First-principles data

mBJ run on ordered In0.5Ga0.5P (Cmmm), 3:3 superlattice finished: calculated band gap Eg = 2.02 eV [experimental value: In0.5Ga0.5P (alloy, F-43m): band gap = 1.9 eV (295 K)]
SevenNet-l3i5 (machine-learned potential) run on NbCrB3 (Amm2), 1:1 superlattice finished: G_VRH = 124.8 GPa, VRH-averaged elastic modulus E = 325.1 GPa, maximum zone-centre vibrational frequency of the computational cell = 1004 cm-1, Poisson's ratio (Hill) = 0.303, polycrystalline P-wave velocity = 8.253 km/s, transverse wave speed cT in a polycrystalline solid = 4.389 km/s
DFT (r2SCAN) run on Sc8FeRuCo2 (P422), 1 + 1 superlattice finished: electronic DOS in a window of about ±0.4 eV centered on the Fermi energy = 0.972 states/eV per atom
DFT (LDA) run on Co2NiPdSi4 (P1), 1:1 superlattice (remark: doubtful: it includes the strain energy of another functional's geometry) finished: ΔEf = -0.56 eV per atom
optPBE-vdW run on W6SnPb (Pm-3), 1:1 superlattice finished: average volume per atom = 17.4 A^3/atom
r²SCAN+rVV10 run on Hf3Zr3FeSe2 (P31m), 2:2 superlattice finished: average volume per atom = 18.8 A^3/atom
DFT (r2SCAN) run on TiAg3 (Pmmn) finished: ΔEf = 0.09 eV per atom
DFT (LDA) run on MnRhZn2 (P4/mmm) (remark: doubtful: it includes the strain energy of another functional's geometry) finished: ΔEf = -0.08 eV per atom
HSE03 run on Ba2TaNbO6 (P4/mmm), 1:1 superlattice finished: electronic DOS in a window of about ±0.4 eV centered on the Fermi energy = 0.204 states/eV per atom
SevenNet-l3i5 (machine-learned potential) run on Hf2Ti2Te3Se3 (Pm), 1:1 superlattice finished: G_VRH = 20.30 GPa, VRH-averaged elastic modulus E = 52.00 GPa, maximum zone-centre vibrational frequency of the computational cell = 271.5 cm-1, Poisson's ratio (Hill) = 0.281, polycrystalline P-wave velocity = 3.019 km/s, transverse wave speed cT in a polycrystalline solid = 1.667 km/s
DFT (r2SCAN) run on UAsSe (P4/nmm) finished: magnetic moment per atom = 0.88 μ_B/atom [experimental value: saturation moment per atom = 0.43 μB (4.2 K, spontaneous moment from easy-axis magnetisation)]
r²SCAN+rVV10 run on ordered Sn0.5Ge0.5Te, two-dimensional (2D) nanosheet, two monolayers stacked with a 180° twist, tin above germanium finished: a-axis length = 4.133 Å, average nearest-neighbor distance ⟨dNN⟩ = 2.857 Å, thickness excluding van der Waals radii = 13.88 Å, distance between the centres of the two layers = 8.427 Å
PBEsol+SOC run on ZrTiMn2Co2 (P-4m2), 2:2 superlattice finished: electronic DOS in a window of about ±0.4 eV centered on the Fermi energy = 1.298 states/eV per atom, largest local magnetic moment (spin contribution) = 0.932 μB, maximum absolute site-resolved orbital moment m_orb = 0.033 μB
TASK run on SrCaAg2AsP (P3m1), 1:1 superlattice (remark: doubtful) finished: electron effective mass m* = 0.38 m_e
hybrid DFT (HSE06) run on Ta2W (P4/mmm) finished: average volume per atom = 17.2 A^3/atom
DFT (LDA) run on Tl2K2SeS (Pmc2_1), 1:1 superlattice (remark: doubtful: it includes the strain energy of another functional's geometry) finished: ΔEf = -0.83 eV per atom
DFT (PBEsol) run on AlN (F-43m) finished: HV (empirical estimate) = 18.05 GPa, polycrystalline P-wave velocity = 10.55 km/s, transverse wave speed cT in a polycrystalline solid = 6.069 km/s, θD from elastic constants = 916.7 K [experimental value: AlN (P63mc): longitudinal speed of sound = 11 km/s, transverse speed of sound = 6360 m/s; AlN (hexagonal, P63mc): Vickers hardness = 1200 kgf/mm²; AlN (wurtzite, P63mc): Debye temperature = 1150 K]
rSCAN run on HfGaSn2 (I4/mmm) finished: electronic DOS in a window of about ±0.4 eV centered on the Fermi energy = 0.559 states/eV per atom
DFT (PBEsol) run on stannite Cu2CdGeS4 finished: average volume per atom = 19.5 A^3/atom [experimental value: Cu2CdGeS4 (Pmn21): volume = 19.85 Å³/atom (diffraction)]
DFT (PBEsol) run on Co2PdNi3 (P3m1) finished: calculated band gap Eg = 0.00 eV
PET-OMat-S (machine-learned potential) run on Fe2KSe2 (I4/mmm) finished: ΔEf = -0.47 eV per atom
DFT (r2SCAN) run on AlAg (P-3m1), 2 + 2 superlattice finished: average volume per atom = 16.5 A^3/atom [experimental value: AlAg (R-3m): volume = 17.18 Å³/atom (diffraction)]
DFT (PBEsol) run on Ta3FeNi (Cmme), 2 + 2 superlattice finished: ΔEf = -0.09 eV per atom
revTPSS run on Zr6CdIn (Pm-3), 1:1 superlattice (remark: doubtful: the average over energy may be far from the value at the Fermi level itself, and can even change the other way) finished: electronic DOS in a window of about ±0.4 eV centered on the Fermi energy = 0.986 states/eV per atom
r²SCAN+D3(BJ) run on PNCl2 (Cmc2_1) finished: reciprocal of the direction-averaged inverse hole effective mass = 2.660 m_e
RPA@r²SCAN run on RbKBa2P2 (P-4m2), 1 + 1 superlattice finished: ΔEf = -0.80 eV per atom
MACE-MPA-0 (machine-learned potential) run on ordered TiSi0.5Ge0.5 (P2_1/c), 2:2 superlattice finished: average volume per atom = 15.4 A^3/atom
r²SCAN+rVV10 run on TaMoIrRh (Pmmm) finished: average volume per atom = 15.0 A^3/atom
DFT (LDA) run on Ni3Li (Pm-3m) (remark: doubtful) finished: average volume per atom = 9.8 A^3/atom
DFT (PBEsol) run on Ti4CrWGa4 (P4/m) finished: ΔEf = -0.31 eV per atom
DFT (LDA) run on SnPbBiSbO4Cl2 (Amm2), 1:1 superlattice (remark: doubtful: it includes the strain energy of another functional's geometry) finished: ΔEf = -1.52 eV per atom
HSEsol run on MnP-type PtSi finished: electronic DOS in a window of about ±0.4 eV centered on the Fermi energy = 0.182 states/eV per atom